Computed values

formula  space group  system  method  remark  result  measured
Ti2RuNiBi2  I-42d  +1.6% biaxial strain in the (001) plane  PBE0-1/3  -  theoretical smallest direct gap 1.750 eV  -
SiGe3N4O2  P1  +3% biaxial strain in the (001) plane  B1WC  -  theoretical smallest direct gap 4.402 eV  -
MgCdCl2  P63/mmc  -  TASK  -  theoretical smallest direct gap 1.387 eV  -
hexagonal La$_{2}$O$_{3}$  P$\bar{3}$m1  [1$\bar{1}$00]–[0001] shear strain: +1.5%  TASK  -  theoretical smallest direct gap 5.400 eV  La2O3 (C-form, Ia-3): optical gap 5.6 eV (film, onset of strong absorption, UV absorption edge)
Ca$_{4}$Sb$_{2}$S  I$\bar{4}$2d  -0.5% isotropic strain within the (001) plane  HSE06  -  theoretical smallest direct gap 1.694 eV; energy relative to the unstrained cell 0.500 meV/atom; mean in-plane stress, positive in tension -0.500 GPa  -
Ga$_{2}$Al$_{8}$P$_{4}$Sb$_{5}$As  C2  +1% isotropic strain within the (001) plane  HSE06  -  theoretical smallest direct gap 1.348 eV; energy relative to the unstrained cell 1.621 meV/atom; mean in-plane stress, positive in tension 1.085 GPa  -
InAlSe$_{3}$  Cmc2$_{1}$  -  rev-vdW-DF2  -  theoretical smallest direct gap 1.050 eV  -
NaLaTi2O6  P4/mmm  -  HSEsol  -  theoretical smallest direct gap 3.639 eV  -
ordered Ga$_{0.2}$Al$_{0.8}$N  I4/m  uniaxially strained by -1.5% along [100]  DD-r2SCANH  -  theoretical smallest direct gap 6.021 eV  -
Ga$_{2}$SiSe  I$\bar{4}$2d  [100]–[001] shear strain: +4.5%  PBEsol+D3  -  theoretical smallest direct gap 0.862 eV  -
InSb3S2Te4  Pm  +2% biaxial strain in the (001) plane, other dimensions held  TASK  -  theoretical smallest direct gap 1.065 eV  -
ZnS  P3m1  -1% biaxial strain in the (10-10) plane  HSE06  -  theoretical smallest direct gap 3.440 eV  unstrained ZnS (β, zincblende, F-43m): band gap 3.84 eV
C$_{3}$H$_{5}$N$_{9}$  P$\bar{1}$  +1.5% isotropic strain within the (001) plane  GW (G0W0@HSE06)  -  theoretical smallest direct gap 6.977 eV  -
HfBr$_{2}$I$_{2}$  Cmmm  fixed PtBr$_{2}$I$_{2}$ cell  HSE06+D3(BJ)  -  theoretical smallest direct gap 1.656 eV  -
Na$_{2}$AuBi$_{3}$ZrS$_{8}$  C2/m  -  r2SCAN  -  theoretical smallest direct gap 1.275 eV  -
ordered Sr$_{0.75}$Ca$_{0.25}$Se  Pm$\bar{3}$m  [110]–[001] shear strain: +3.38%  BLYP  -  theoretical smallest direct gap 2.312 eV  -
cubic BAs  F$\bar{4}$3m  -  GW (G0W0@PBE)  -  theoretical smallest direct gap 4.148 eV  smallest direct gap 4.12 eV (zinc blende, 300 K, spectroscopic ellipsometry)
Be$_{2}$Zn$_{2}$STe$_{3}$  Pmm2  -  PBEsol  -  theoretical smallest direct gap 1.477 eV  -
oxammite (C$_{2}$H$_{10}$N$_{2}$O$_{5}$)  -  at 8 gigapascals  DD-RSH-CAM  -  theoretical smallest direct gap 7.631 eV  -
Cu$_{2}$C$_{2}$N$_{2}$TeSe  P3m1  -  r2SCAN50  -  theoretical smallest direct gap 4.740 eV; median energy of the optical transitions 9.059 eV  -
SrAg$_{2}$SnS$_{3}$Se  P1  uniaxially strained by +1.5% along [010]  r2SCAN  -  theoretical smallest direct gap 1.054 eV  -
CsTlF$_{2}$  Amm2  -  HSE06  -  theoretical smallest direct gap 4.388 eV  -
B$_{4}$P$_{3}$As  Amm2  -  r2SCAN  -  theoretical smallest direct gap 1.464 eV  -
ordered Hf$_{0.5}$Ti$_{0.5}$O$_{2}$  Pm  -  GW (G0W0@PBE)  -  theoretical smallest direct gap 4.057 eV  -
NaHg$_{2}$GaS$_{4}$  I$\bar{4}$2m  +0.75% isotropic strain within the (001) plane  HSE06  -  theoretical smallest direct gap 1.702 eV; hole mass (harmonic mean over directions) 0.430 m_e; energy relative to the unstrained cell 0.332 meV/atom; mean in-plane stress, positive in tension 0.324 GPa  -
RhSnTe  P2$_{1}$/c  -  PBEsol  doubtful: the gap is so narrow that the bands may be crossed or inverted  theoretical smallest direct gap 0.386 eV  -
C$_{4}$H$_{7}$BrINS$_{2}$  Cc  uniaxially strained by -4.5% along [100]  HSE06+D3  -  theoretical smallest direct gap 3.661 eV  -
Hf$_{2}$NbVO$_{8}$F$_{2}$  Cm  -  HSE06  -  theoretical smallest direct gap 4.666 eV  -
CsKIn$_{2}$F$_{6}$  R3  +2.4% isotropic strain within the (10$\bar{1}$0) plane  RS-DDH  -  theoretical smallest direct gap 5.833 eV  -
Rb$_{2}$Ge$_{2}$Se$_{5}$  P2$_{1}$/c  -  r2SCAN+rVV10  -  theoretical smallest direct gap 2.290 eV  -
Ba$_{2}$GaNbO$_{6}$  P4/mmm  uniaxially strained by -0.8% along [100]  GW (G0W0@PBEsol)  -  theoretical smallest direct gap 2.764 eV  -
RuO4  C2/c  -0.75% uniaxial strain along [100]  HSE06+D3(BJ)  -  theoretical smallest direct gap 3.566 eV; median energy of the optical transitions 6.308 eV  -